We ran SevenNet-l3i5 (machine-learned potential) on RuCoGe2Si2 (space group R-3m) and found that its elastic stiffness constant C44 is 46.16 GPa, its Voigt-Reuss-Hill Poisson ratio ν_VRH is 0.425, its polycrystalline longitudinal sound velocity is 5.041 km s⁻¹, its polycrystalline transverse sound velocity is 1.824 km s⁻¹ and its elastic Debye temperature θ_D is 251.3 K.

When Sn2HfSe5S (space group Cm) is calculated with r2SCAN+D3(BJ) (remark: doubtful), the directionally averaged hole effective mass (harmonic mean) is 0.385 m0.

When Ge3Se4 (space group C2/m) is calculated with GGA-PBEsol, the electronic DOS in a window of about ±0.2 eV centered on the Fermi energy is 0.342 states/eV per atom.

When ZnBi2O6 (space group C2/m) is calculated with GGA-PBEsol, the volume per atom is 13.4 A^3/atom.

When InAlSb2 (space group R3m) (biaxial ε_∥ = +2%, (0001) plane) is calculated with mBJ, the directionally averaged hole effective mass (harmonic mean) is 0.145 m0.

We ran GGA-PBEsol on K2Pd (space group P6/mmm) and found that its B_0 is 18 GPa.

When SrIrCo (space group Imma) is calculated with GGA-PBEsol, the volume per atom is 17.4 A^3/atom.

When Au2HgSiSSe3 (space group Cm) is calculated with r2SCAN-L, the volume per atom is 25.8 A^3/atom.

We ran GGA-PBEsol on ruthenium monophosphide (RuP) (space group Immm) and found that its polycrystalline transverse sound velocity is 2.347 km s⁻¹ and its elastic Debye temperature θ_D is 333.5 K.

We ran rev-vdW-DF2 on MgCdSn4O6 (space group Pm) (biaxial ε_∥ = +1%, (001) plane) and found that its strain energy per atom is 0.314 meV/atom and its average of the two in-plane principal stresses (tension taken as positive) is 0.410 GPa.

We ran HSE06+D3 on C18H10Cl2O2S2 (space group P-1) (ε_[100] = +1.5%, uniaxial) and found that its calculated band gap E_g is 2.08 eV. As measured, unstrained C18H10Cl2O2S2 (P-1) has an optical gap of 2.08 eV (295 K, optical spectroscopy).

We ran HSE06+D3(BJ) on InSeCl7 (space group P1) and found that its calculated band gap E_g is 4.09 eV.

When LuFe2 (space group Fd-3m) is calculated with GGA-PBEsol, the electronic DOS in a window of about ±0.2 eV centered on the Fermi energy is 0.870 states/eV per atom, the spin polarization near the Fermi level is 19.61 % and the max. atomic spin moment m_s is 1.612 μB. Experimentally, it has an ordered moment of 1.7 μB (for Fe, by neutron diffraction).

We ran GGA-PBEsol on Ti4CoCu8Al3 (space group P4/mmm) and found that its electronic DOS in a window of about ±0.4 eV centered on the Fermi energy is 0.772 states/eV per atom, its spin polarization near the Fermi level is -9.91 %, its G_Hill is 57.07 GPa, its VRH Young's modulus is 151.2 GPa, its elastic stiffness constant C11 is 175.0 GPa and its elastic stiffness constant C12 is 118.0 GPa.

We ran GGA-PBEsol on FeNi2Ga (space group P4/mmm) and found that its local orbital moment on the most magnetic species is 0.087 μB.

When NiV2S6 (space group C2/m) is calculated with MACE-MPA-0 (machine-learned potential) (remark: doubtful: it includes the strain energy of another functional's geometry), the E_f is -0.60 eV atom⁻¹.